Computed values

According to PET-OMat-S (machine-learned potential), In₂GaPAs₂ (P3m1) has a shear modulus (VRH average) of 28.50 GPa, a VRH Young's modulus of 72.46 GPa, a C11 of 95.38 GPa, a C12 of 32.95 GPa, a C13 of 28.29 GPa and a C33 of 105.5 GPa.
According to PET-OMat-S+D3(BJ) (machine-learned potential), Li₂AcBS₄ (I4̄2m) has a shear modulus (VRH average) of 34.06 GPa, a VRH Young's modulus of 88.15 GPa, a C11 of 124.0 GPa, a C12 of 49.58 GPa, a C13 of 50.09 GPa and a C33 of 98.52 GPa.
At the DFT (PBEsol) level, Ga2AlPTe3 (Cm) shows a shear modulus (VRH average) of 26.45 GPa, a VRH Young's modulus of 66.36 GPa, a Poisson's ratio ν_H in the Hill approximation of 0.254, a polycrystalline P-wave velocity of 3.975 km/s, a transverse sound velocity v_t of the polycrystalline aggregate of 2.281 km/s and a Debye temperature from elastic constants of 251.2 K.
According to DFT (PBEsol), lonsdaleite (carbon) (P6₃/mmc) has a shear modulus (VRH average) of 533.0 GPa, a VRH Young's modulus of 1147 GPa, a C11 of 1217 GPa, a C12 of 108.3 GPa, a C13 of 18.07 GPa and a C33 of 1339 GPa. In the lab, C (diamond, Fd-3m) shows a shear modulus of 532.6 GPa (single crystal, GHz-ultrasonic interferometry) and a Young's modulus of 1000 GPa (type IIa).